formula  symmetry  system  theory  calculated largest E<sub>g</sub> near the Fermi energy [eV]  calculated electronic gap between occupied and empty levels [eV]  expt.
Li<sub>3</sub>TaO<sub>4</sub> (lithium orthotantalate)  I-43m  V<sub>O</sub><sup>×</sup> (next to 5 Li and 1 Ta), supercell size: 32 atoms  DFT-HSE06  3.775  1.930  undoped Li3TaO4 (alloy, Fm-3m): band gap 4.65 eV
La<sub>3</sub>Au<sub>3</sub>Sb<sub>4</sub>  I-43d  -  DFT-r2SCAN  0.767  0.767  band gap 0.15 eV (polycrystal, optical reflectivity)